crystal, space group, system, theory, result, experiment
CrHfN, No. 129, no spin, r²SCAN, bulk modulus 264 GPa, -
SnF4, I4/mmm, -, HSE, theoretical band gap 5.42 eV, -
YNiSi3, No. 63, -, r²SCAN, bulk modulus 128 GPa, -
Sc4Be3Ge4, No. 156, -, r²SCAN, energy of formation -0.60 eV/atom, -
LuZrOsCu, No. 129, -, r²SCAN, volume 18.1 Å³/atom, -
Ti3Pt3ZnSb2, No. 44, -, r²SCAN, net moment 0.00 μB/atom, -
Sr2VO4, No. 139, -, r²SCAN+U, density 5.21 g/cm³; energy above competing phases -12 meV/atom, -
CsCuHfSe3, No. 63, -, r²SCAN, energy to give off solid Se 1.16 eV per Se atom; mass that the first step gives off as Se 3.9 %, -
Sr2OI2, No. 72, -, r²SCAN, volume 32.2 Å³/atom, "volume = 31.09 Å³/atom (173 K, diffraction)"
Li2Mn3F12, P312, "double counting: following, kelvin: 600", "PBEsol+DMFT at 600 K, paramagnetic", paramagnet's largest lasting local moment along one axis by DMFT 4.9 μB; largest instantaneous local moment along one axis by DMFT 4.88 μB, -
tetragonal CsN3, -, -, HSE, theoretical least direct gap 5.49 eV, -
orthorhombic CuGeO3, Pmma, -, r²SCAN+rVV10, largest atomic moment 0.69 μB; magnetisation 0.00 T; lead of parallel spins over the best other order -24.1 meV per magnetic atom, -
Na2PdO3, No. 12, -, HSE, theoretical band gap 2.78 eV, -
CsKCa2Bi2, No. 31, -, HSE, theoretical band gap 1.47 eV, -
GaO(OH), No. 29, -, r²SCAN, energy of formation -1.70 eV/atom, "GaO(OH) (Pnma): formation enthalpy = -705.1 kJ/mol (powder, from solubility measurements and heat-capacity entropy)"
La2YMn3O9, No. 62, -, HSE, band gap by HSE06 1.36 eV, -
Ag2PbO2, No. 15, -, r²SCAN, shear modulus 16 GPa; Young's modulus 43 GPa, -
Ca(OH)2, Pca21, -, r²SCAN+rVV10, net moment 0.00 μB/atom, -
Ba2LaSbO6, No. 12, -, r²SCAN, energy of formation -2.86 eV/atom, -
CoBrCl, No. 24, -, r²SCAN+U, net moment 0.00 μB/atom, -
FeAuF4, No. 12, -, PBE+U, largest atomic moment 3.97 μB; magnetisation 0.00 T; lead of parallel spins over the best other order -132 meV per magnetic atom, -
Li2CdGeSe4, No. 121, -, HSEsol, theoretical band gap 2.39 eV, "Li2CdGeSe4 (Pna21): band gap = 2.5 eV (powder, diffuse reflectance)"
NbSiBr8, No. 12, no spin, r²SCAN+D4, theoretical least direct gap 1.44 eV, -
VMn2SiB4, No. 47, -, GGA-PBE, volume 8.4 Å³/atom, -
CsNiCl3, P63/mmc, -, r²SCAN, energy of formation -1.62 eV/atom, -
K2CaMgP2, Ibam, -, r²SCAN, net moment 0.00 μB/atom, -
Li2AuBr3, No. 166, -, HSE, theoretical band gap 4.10 eV, -
Co9Ga8Ge2, No. 166, -, r²SCAN, density 8.95 g/cm³; energy above competing phases 29 meV/atom, -
Ba2ZnF6, No. 139, -, r²SCAN0, theoretical least direct gap 9.56 eV; density 5.63 g/cm³; energy above competing phases 7 meV/atom, -
SrBeWO5, No. 15, -, r²SCAN+U, volume 12.1 Å³/atom, -
NaPF6, No. 87, -, r²SCAN, net moment 0.00 μB/atom, -
Ca4Y2Mg3Al9, No. 166, -, r²SCAN, density 2.73 g/cm³; energy above competing phases 48 meV/atom; cohesive energy 3.33 eV/atom; states at Fermi level 0.49 per eV per atom, -